DFT results

SrCd2As2 (P-3m1, no. 164) / HSE06@PBE / theoretical energy band gap 0.91 eV
Li2AgPb, (110) film, about 9 Å thick, with Sb for the outermost Pb / PBEsol / theoretical energy band gap 0.00 eV
SnGe (R-3m), (0001) surface, 14.4 Å film, hydrogen-capped / LDA / theoretical energy band gap 0.16 eV
LiSi2N3, (110) slab, ca. 9 Å thick, in the ordered crystal's own setting, outermost Li sites occupied by Ag / PBE0@PBE / theoretical energy band gap 4.01 eV
InAlPSb (R3m, no. 160) / PBE / theoretical energy band gap 0.17 eV
wurtzite AlN (P63mc), (11-20) surface, 4.7 Å film / PBE0@PBE / theoretical energy band gap 3.94 eV; vs measured: bulk AlN (hexagonal, P63mc): band gap 6.3 eV
ordered Hf0.5Zr0.5Si2(010) slab (Amm2, no. 38), 5.5 Å thick film / PBE / theoretical energy band gap 0.00 eV
ordered MgSe0.4Te0.6(100) slab (C2/m, no. 12), 13.7 Å thick film / rSCAN / theoretical energy band gap 1.69 eV
LuTiN2 (P4/mmm), (110) surface, 8.9 Å film / PBE / theoretical energy band gap 0.00 eV
SbSI (P21/m) / GW (G₀W₀@PBE) / theoretical energy band gap 2.03 eV; vs measured: SbSI (Pnma): band gap 1.9 eV (powder, room-temperature diffuse reflectance)
ZrTiSe3Te (Pm, no. 6), 2D sheet, 3-layer slab / LDA / theoretical energy band gap 0.00 eV
La3Ga (Pm-3m) / PBE / theoretical energy band gap 0.00 eV; vs measured: band gap 0 eV (Cu3Au type, a metal, no gap)